PET-OMat-S (machine-learned potential) gives a neutral vacancy on the manganese sublattice (V_Mn) in trigonal Mn2 N1 (P-31m, no. 162) (27-atom cell, Mn-rich) a formation energy of 0.97 eV.
PBEsol predicts that the (001) surface of Ba2InTe4 (P21/m) (9.3 Å film) has an electronic density of states near the Fermi level (within about 0.2 eV) of 0.075 states/eV per atom.
PBEsol gives the (001) monoclinic Cu2 Ni1 Sn4 surface (C2/m, no. 12) (5.1 Å film) (remark: doubtful) an electronic density of states near the Fermi level (within about 0.2 eV) of 0.363 states/eV per atom.
HSE03 predicts that tetragonal Au4 Pt1 Sc5 (P4/mmm, no. 123) has an electronic density of states near the Fermi level (within about 0.2 eV) of 0.497 states/eV per atom.
LDA gives a sheet of Pt3S2Te4 a calculated band-gap energy of 0.40 eV.
r²SCAN+SOC gives the (010) orthorhombic Nb2 Ta1 surface (Cmmm, no. 65) (20.8 Å film) an E_vac − E_F of 4.69 eV.
PBEsol gives orthorhombic As1 Ca4 P3 Pd4 (Fmm2, no. 42) an electronic density of states near the Fermi level (within about 0.4 eV) of 0.435 states/eV per atom and an energy of mixing ΔE_mix (reference states: CaPdAs and CaPdP, both in space group P-6m2) of 1.251 meV per atom.
r2SCAN predicts that body-centered cubic Au has an average volume per atom of 17.6 A^3/atom. Experimentally, Au (Fm-3m) has a volume of 16.88 Å³/atom (293 K, diffraction).
MS0 predicts that cubic Al1 Co1 Ir1 V1 (F-43m, no. 216) (remark: doubtful: it includes the strain energy of another functional's geometry) has a formation energy of -0.80 eV per atom.
PET-MAD-S 1.6 (machine-learned potential) gives orthorhombic Al1 As2 B4 Sb3 (Imm2, no. 44) a transverse sound velocity v_t of the polycrystalline aggregate of 3.541 km s⁻¹ and an elastic-constant Debye temperature T_D of 444.7 K.
LDA gives substitutional fluorine on the chlorine site (F_Cl) in rhombohedral Cl6 K3 Y1 (R-3, no. 148) (1 in 18) a calculated largest spacing between adjacent energy levels near the Fermi level of 5.147 eV and a calculated E_gap (HOMO-LUMO) of 5.147 eV.
MACE-MPA-0 (machine-learned potential) gives Ba2HfZr2O8 (C2/m) a formation energy of -3.42 eV per atom.
HSE06 predicts that a neutral vacancy on the gold sublattice (V_Au) (site 4 of 4) in trigonal Ag1 Au4 Cu2 Sn5 (P3m1, no. 156) (36-atom cell) has an electronic density of states near the Fermi level (within about 0.4 eV) of 0.323 states/eV per atom.
r2SCAN predicts that orthorhombic Ag1 Au5 Ti4 (Cmmm, no. 65) (remark: doubtful: the cells may be in different spin or electronic states, so their differences needn't come from the stated change) has a formation energy of -0.34 eV per atom.
HSE06 predicts that the (100) surface of InSb2Se (P-1) (8.0 Å film) has a calculated band-gap energy of 0.83 eV.
HSE06 gives a (001) slab of Bi1 O6 Pb2 Ru1 (about 8 Å thick (on the ordered crystal's own axes), with Sr for the outermost Pb) a calculated band-gap energy of 1.76 eV.